Computed values

Calculations on Hf3MoN3 in R3m, No. 160 (at a pressure of 3 GPa) with r2SCAN yield a change in volume of -1.327 %.
Calculations on NpCo2 in Fd-3m, No. 227 (+2.25% (001) biaxial strain) with MACE-MPA-0 (machine-learned potential) yield a volume of 15 Å³ per atom. In experiments on unstrained NpCo2 (Fd-3m), the volume is 14.56 Å³/atom (diffraction).